## cubic Cs₂CuMoF₆ [#225]
r2SCAN+U results
density: 5.35 g/cm^3

## orthorhombic BaAu₂SnS₄ [#20]
a Pourbaix diagram (r2SCAN+rVV10, with tabulated energies of ions and oxides) results
highest atomic fraction in aqueous or gaseous species (excluding O and H atoms) at pH 7 over the potential range −0.7 to 0.7 V: 75 %
volume of oxygen-bearing solid products relative to the original volume at the maximum Pourbaix decomposition energy (pH 7, −0.7 to 0.7 V): 0.2
maximum aqueous decomposition free energy ΔG_pbx between −0.7 and 0.7 V at pH 7: 2.06 eV/atom

## CsSH [I4/m]
r2SCAN results
E_f: -0.94 eV/atom
measured: CsSH (Pm-3m): formation enthalpy = -263 kJ/mol (298 K)

## Cs2PbCrCl6 [P4/mnc]
r2SCAN+U+rVV10 results
largest site-resolved magnetic moment: 3.45 μB
magnetization: 0.00 T
energy change from FM to the most stable non-FM ordering: -2 meV per magnetic atom

## orthorhombic NaSi₂N₃ [#36]
r2SCAN results
ion-clamped dielectric constant (r²SCAN): 3.90

## cubic KBF₄ (potassium fluoroborate) [#216]
HSE06 results
V/N: 16.3 A^3/atom
measured: KBF4 (Pnma): volume = 13.97 Å³/atom (diffraction)

## hexagonal Pt₂SnTe₂ [#194]
r2SCAN+rVV10 results
V/N: 22.9 A^3/atom

## monoclinic TlFe₄S₅ [#12]
r2SCAN results
computed direct gap E_g^dir: 0.91 eV

## monoclinic Mn₂O(CN₂) [#5]
r2SCAN results
density: 4.08 g/cm^3
cohesive energy (E_coh): 5.21 eV/atom

## CuCoSnS4 [Imma]
HSE06 results
computed direct gap E_g^dir: 1.40 eV

## tetragonal Ca₂IrH₅ [#107]
HSE06 results
computed bandgap energy: 1.59 eV

## CuGaSe2 [P-4m2]
r2SCAN results
V/N: 21.8 A^3/atom
measured: CuGaSe2 (I-42d): volume = 21.76 Å³/atom (293 K, diffraction)

## monoclinic Cs₂Ba₃I₈ [#5]
r2SCAN+rVV10 results
V/N: 49.8 A^3/atom

## ludwigite-type Ni₂FeO₂(BO₃)
r2SCAN results
largest site-resolved magnetic moment: 3.85 μB
magnetization: 0.42 T
energy change from FM to the most stable non-FM ordering: -68 meV per magnetic atom

## triclinic (PHClF)(PCl₂F) [#1]
r2SCAN+D4 results
E_f: -1.20 eV/atom

## GdSbO4 [I41/a]
r2SCAN+rVV10 results
shear modulus: 29 GPa
Young's modulus of elasticity: 82 GPa